First-principles data

Compound  Space group  System  Method  Remark  Volume [Å³ per atom]  measured
VGaO₄  #65  at 5 GPa  PBEsol  -  9.6  -
GaIn₃P₄  #115  -1.6% biaxial strain in the (001) plane  PBE  -  24.6  -
AlGaNP  #160  -  r²SCAN  -  15.5  -
TiZrBa₂O₆  #38  -  rigid-ion Morse (force field)  doubtful  13.9  -
GaInN₂  #156  -  LDA  -  13.2  -
PdPt₃Ge₂Si₂  #6  at 4 GPa  PET-OMat-S (machine-learned potential)  -  15.7  -
cubic ZrPbO₃  -  started as Pm-3m  SevenNet-0 (machine-learned potential)  -  14.9  ZrPbO3 (Pbam): volume 14.27 Å³/atom (100 K, diffraction)
elpasolite LaLiCs₂Cl₆  -  at 3 GPa  PET-OMat-S (machine-learned potential)  -  28.3  -
Al₂GaGdO₆  #8  -  PBEsol  -  11.6  -
rock-salt LaSb  Fm-3m  -1% biaxial strain in the (001) plane  PET-OMat-S (machine-learned potential)  -  34.5  unstrained LaSb (Fm-3m): volume 33.93 Å³/atom (diffraction)
PdAu  R-3m  +1.2% biaxial strain in the (10-10) plane  EAM (force field)  -  16.0  -
SnLi₂F₆  #162  -  LDA  -  10.1  -
Co₇MgO₈  #156  -  rigid-ion Morse (force field)  not the ground state  12.0  -
tsumoite (BiTe)  -  +1.6% biaxial strain in the (0001) plane  GFN1-xTB (tight binding)  -  31.2  unstrained BiTe (P-3m1): volume 33.94 Å³/atom (diffraction)
Mn4Sn4O13  F-43m  -  PBE+U  -  11.7  -
AuCuSn2  P3m1  +2% uniaxial strain along [0001]  LDA  -  20.0  -
TiSnBa₂O₆  #25  -  LAK  -  13.9  -
D022 Al₃Ti  -  +1.5% biaxial strain in the (001) plane  PBEsol  -  16.0  -
Ir₃Pd₃GeSi₂  #174  -  rSCAN  -  14.5  -
Ti₃NbSi₂Ge₂  #47  +1% uniaxial strain along [001]  PET-OMAD-S (machine-learned potential)  -  15.2  -
Hg₅CdTe₆  #5  +2% biaxial strain in the (001) plane  PET-OMat-S (machine-learned potential)  -  34.6  -
Pd₅Co₄Fe₃  #47  -  MACE-MPA-0 (machine-learned potential)  -  13.4  -
Al₃Cu₃Ni  #8  -  PBEsol  -  12.4  -
bcc Ag  -  -  PBEsol  -  16.7  Ag (Fm-3m): volume 17.06 Å³/atom (diffraction)
W₂Ta₂HfC₅  #44  +1.2% uniaxial strain along [010]  SevenNet-l3i5 (machine-learned potential)  -  11.3  -
MoTaS₃Se  #156  -2% biaxial strain in the (0001) plane  PBE+D3(BJ)  -  18.0  -
RuCo2Si6  I4/mmm  -  PBEsol  -  13.3  -
Al₅CuAg₄  #187  at 1.5 GPa  EAM (force field)  doubtful: it relaxed to a cell whose proportions differ from the given one's by over 8%  16.1  -
Sn₂SbAuTe₅  #156  -  SevenNet-l3i5 (machine-learned potential)  -  31.0  -
AlBiO₃  #160  +2.4% biaxial strain in the (0001) plane  PBEsol  -  11.5  -
Co₄Ho₃P₄  #71  -  PBE  -  14.7  -
NiTi₃Si₈  #221  -  PBE  -  16.7  -